Calculated properties

orthorhombic HfTiRe(013) surface in Imma; r2SCAN; E_vac − E_F: 3.9 eV
orthorhombic La4AuTe3 in Cmmm; r2SCAN (remark: the magnetic order is undecided); largest atom-resolved magnetic moment: 0.06 μ_B; μ_0M_s: 0.03 T; absolute spin polarisation at the Fermi level: 25 %; ferromagnetic stabilization energy relative to the lowest competing magnetic order: 1 meV per magnetic atom
orthorhombic HfTa5Mo6 in Immm; PBEsol; shear modulus G: 75 GPa; elastic modulus (E): 202 GPa
orthorhombic C2N2SeS2 in Pnma; r²SCAN+rVV10; formation enthalpy: 0.4 eV/atom
LaAu2Al2 in P4/nmm; r2SCAN; atomic volume: 21 Å³ per atom
monoclinic OsSbS in P21/c; r²SCAN+rVV10; crystal density: 10.30 g/cm³; energy above the convex hull of competing phases: -51 meV atom⁻¹; cohesive energy of the solid: 5.17 eV/atom [expt.: density = 10.35 g/cm³ (arsenopyrite type, 298 K, X-ray density)]
monoclinic Al2Se2S in Cc; r²SCAN+rVV10; atomic volume: 24 Å³ per atom
Hf27C18N10 in P3m1, no spin; r2SCAN; atomic volume: 12 Å³ per atom
Bi2O3 in P-421c, (101) surface; r2SCAN; surface formation energy: 0.4 J m⁻²
rhombohedral Bi; r2SCAN; crystal density: 9.43 g/cm³; energy above the convex hull of competing phases: 0 meV atom⁻¹; cohesive energy of the solid: 2.28 eV/atom; electronic density of states at the Fermi level N(E_F): 0.09 per eV per atom [expt.: density = 9.8 g/cm³ (native bismuth), cohesive energy = 2.15 eV per atom]
cubic Zr3Ni3Sb4(110) surface in I-43d; r2SCAN; E_ad (intact CH4, r2SCAN): -0.29 eV
PaHfTc2 in Fm-3m, (331) surface; r²SCAN+rVV10; surface formation energy: 2.2 J m⁻²
orthorhombic Ti2Ge(111) surface in Pnma; r2SCAN; surface formation energy: 2.0 J m⁻²
rhombohedral BaCeO3 in R-3c; HSE06+D3; calculated minimum direct band gap: 4.23 eV; crystal density: 6.56 g/cm³ [expt.: BaCeO3 (Pnma): band gap = 4.1 eV (optical absorption); BaCeO3 (perovskite type, Pnma): density = 6.355 g/cm³ (X-ray cell volume)]
SmNbO4 in C2/c; r²SCAN+rVV10; shear modulus G: 62 GPa; elastic modulus (E): 164 GPa
orthorhombic BaHf4N6 in Cmcm; r2SCAN; atomic volume: 14 Å³ per atom